Q: What does GGA-PBEsol give for rhombohedral BaSrNI (R3m)?
A: The formation energy is -1.21 eV per atom.

Task: estimate the GGA-PBEsol result for FePtNi2 (R-3m).
Answer: formation energy 0.00 eV per atom

Q: What does MACE-MPA-0 (machine-learned potential) give for hexagonal BaHfIr6Si4 (P6/mmm)?
A: The formation energy is -0.57 eV per atom.

Task: estimate the DFT-LDA result for tetragonal ordered Ge0.5Sn0.5O (P4mm) (remark: doubtful: it includes the strain energy of another functional's geometry).
Answer: formation energy -1.41 eV per atom

Task: estimate the rVV10 result for Hf4S2Se3Te3 (P3m1).
Answer: formation energy -1.00 eV per atom

Q: What does GGA-PBEsol give for rhombohedral In2GaAl2As5 (R3m)?
A: The formation energy is -0.29 eV per atom.

Task: estimate the GGA-PBEsol result for monoclinic ordered MgS0.5Se0.5 (Cm).
Answer: formation energy -1.31 eV per atom

Task: estimate the PBE+U result for orthorhombic Sr4Fe6O13 (Fmm2).
Answer: formation energy -2.21 eV per atom

Q: What does r²SCAN+rVV10 give for Sn5SSe5Te4 (P3m1) (remark: doubtful: it includes the strain energy of another functional's geometry)?
A: The formation energy is -0.29 eV per atom.

Q: What does r²SCAN give for alpha-Ga2O3 (R-3c) (remark: doubtful: it includes the strain energy of another functional's geometry)?
A: The formation energy is -2.07 eV per atom.
As measured, Ga2O3 (β, C2/m) has a formation enthalpy of -2.258 eV/atom (298 K).

Q: What does GGA-PBEsol give for monoclinic InB3Sb4 (Pm) (remark: doubtful: it includes the strain energy of another functional's geometry)?
A: The formation energy is 0.47 eV per atom.

Task: estimate the PET-MAD-S 1.6 (machine-learned potential) result for trigonal AlBNP (P3m1) (remark: doubtful: it includes the strain energy of another functional's geometry).
Answer: formation energy -0.37 eV per atom

Q: What does r²SCAN give for ZnCo2Ge (Fm-3m)?
A: The formation energy is -0.03 eV per atom.

Task: estimate the GGA-PBE result for Ta5NbN6 (P-6).
Answer: formation energy -1.16 eV per atom

Q: What does RPBE give for SnO2 (P6222)?
A: The formation energy is -1.00 eV per atom.
When SnO2 (tetragonal, P42/mnm) is measured, the formation enthalpy is -580.7 kJ/mol (298 K).

Q: What does SevenNet-l3i5 (machine-learned potential) give for tetragonal Bi2NClI2 (P-4m2)?
A: The formation energy is 0.32 eV per atom.

Task: estimate the PET-OMat-S (machine-learned potential) result for Ag2BiS3 (P21/c).
Answer: formation energy -0.14 eV per atom

Task: estimate the r²SCAN result for TaCSi (P3212).
Answer: formation energy 0.44 eV per atom

Task: estimate the PBE+U result for Mn2Cr2Ta2O9 (C2/c).
Answer: formation energy -2.62 eV per atom

Task: estimate the GGA-PBE result for tetragonal indium monoselenide (I4/mcm).
Answer: formation energy -0.46 eV per atom
In the lab, InSe (R3m) shows a formation enthalpy of -118 kJ/mol (at 298 K).

Q: What does GGA-PBEsol give for monoclinic Ag3Zn3Sn2 (Pm)?
A: The formation energy is 0.02 eV per atom.

Task: estimate the r²SCAN+rVV10 result for rhombohedral ordered Sn2.5Ge0.5C2 (R3m) (remark: doubtful: it includes the strain energy of another functional's geometry).
Answer: formation energy 1.04 eV per atom

Q: What does GGA-PBEsol give for orthorhombic TaMoN2 (Imm2)?
A: The formation energy is -0.97 eV per atom.

Q: What does GGA-PBE give for monoclinic Ti2WMoC4 (C2/m)?
A: The formation energy is -0.49 eV per atom.

Task: estimate the GGA-PBEsol result for NbOS (Pmn21).
Answer: formation energy -1.70 eV per atom

Task: estimate the r²SCAN+D3(BJ) result for orthorhombic water (Cmc21).
Answer: formation energy -1.08 eV per atom
Experiment gives H2O (ice, P63/mmc) a formation enthalpy of -292.05 kJ/mol (298 K).

Task: estimate the GGA-PBEsol result for rhombohedral NbMo (R-3m).
Answer: formation energy 0.27 eV per atom

Q: What does PET-MAD-S 1.6 (machine-learned potential) give for Nb6AlSiC4 (P-6m2)?
A: The formation energy is -0.65 eV per atom.

Q: What does DFT-LDA give for rhombohedral MgZnHf2O6 (R3)?
A: The formation energy is -3.28 eV per atom.

Task: estimate the r²SCAN result for ZnSiP2 (P4/mmm) (remark: doubtful: it includes the strain energy of another functional's geometry).
Answer: formation energy 0.60 eV per atom
Measurements on ZnSiP2 (I-42d) find a formation enthalpy of -123.9 kJ/mol.

Q: What does PET-OMat-S (machine-learned potential) give for rhombohedral TaVCSi (R3m)?
A: The formation energy is -0.41 eV per atom.

Q: What does PBE+D3(BJ) give for Al4O3 (P21/m)?
A: The formation energy is -1.88 eV per atom.